Simulation summary

crystal & space group & system & method & remark & result & observed \\
\hline
Ge3Si & P3m1 & - & PBEsol & - & V/N 22 Å^3/atom & - \\
PdNb$_2$ & C2/m & - & optB88-vdW & - & density of electronic states g(E) within roughly 0.4 eV on either side of the Fermi level 0.766 states/eV per atom & - \\
In2AsAlSb4 & Pm & - & optB88-vdW & - & density of electronic states g(E) within roughly 0.2 eV on either side of the Fermi level 0.081 states/eV per atom & - \\
ZrTe$_2$S$_6$ & C2/m & -3% biaxial strain in the (001) plane, other dimensions held & r2SCAN+D3(BJ) & - & average nearest-neighbor distance 2.591 angstrom; minimum first-shell distance around Zr 2.564 angstrom; distance from Zr to its farthest first-shell neighbor 2.569 angstrom & - \\
Ba3Cd2Sb4 & C2/m & - & r2SCAN+D4+SOC & - & V/N 35 Å^3/atom & volume 34.31 Å³/atom (120 K, diffraction) \\
Au$_4$SrP$_2$ & R$\bar{3}$m & - & HISS & - & minimum optical phonon frequency ω$_{min}$ at the Γ point (imaginary modes negative) -103.6 cm⁻¹ & - \\
Tl3SbS3 & Cm & on the lattice of In3SbS3 & PBEsol & - & calculated band gap 0.0 eV & unstrained Tl3SbS3 (R3m): band gap 1.48 eV (direct) \\
PNO & P3$_2$ & - & r2SCAN & - & relative energy vs. the I212121 polymorph 25.45 meV per atom & - \\
Ag$_3$PSe$_4$ & P$\bar{4}$3m & - & PBEsol & without LO-TO splitting & maximum zone-center phonon frequency (no LO-TO splitting) 347 cm⁻¹ & - \\
SnZn$_2$GeN$_4$ & Pc & - & PBEsol & - & enthalpy of formation -0.2 eV/atom & - \\
NaIBr$_2$ & P6$_3$/mmc & - & HSE06 & - & conduction-band effective mass 0.43 m_e & - \\
In$_2$Te$_3$ & P2$_1$/m & - & r2SCAN & - & calculated lowest direct bandgap 0.560 eV & In2Te3 (F-43m): smallest direct gap 1.14 eV (298 K) \\